DFT results

- orthorhombic nickel(II) sulfate in Cmcm: r2SCANh calculated lowest direct bandgap 4.67 eV
- trigonal Cs3Bi2I6Cl3 in P-3m1: r2SCAN+rVV10, corrected for spin-orbit coupling calculated lowest direct bandgap 1.61 eV [measured: band gap = 2.07 eV]
- BaCuSeF in P4/nmm, on the r2SCAN structure: an optimally tuned hybrid with spin-orbit coupling calculated lowest direct bandgap 2.91 eV [measured: optical gap = 3.0 eV (at about 300 K)]
- cubic sodium bromate in P2_13: HSE06 calculated lowest direct bandgap 6.57 eV